With PBE+D3, we obtain for S substituting for N (site 1 of 4) in alpha-Si3N4 in P31c (1 in 16) a theoretical widest DOS gap near the Fermi level EF of 3.361 eV and a theoretical energy of the lowest unoccupied state relative to the highest occupied state of 0.154 eV. Measurements on undoped Si3N4 (P31c) find an optical gap of 5.6 eV (powder, diffuse reflectance edge).
Calculations on a (010)-oriented surface of monoclinic MgWO4 (thickness t = 5.8 Å) with PBE yield a surface energy γ of 0.4 J/m2.
Calculations on the (100) surface of ScIn2N3 in Cmc21 (10.7 Å film) with r²SCAN yield a CBM depth below vacuum of 4.1 eV.
With PBEsol, we obtain for a neutral Ge vacancy (site 3 of 9) in SnGe9 in Cm (30-atom cell) a DOS near EF (about ±0.4 eV) of 0.199 states/eV per atom.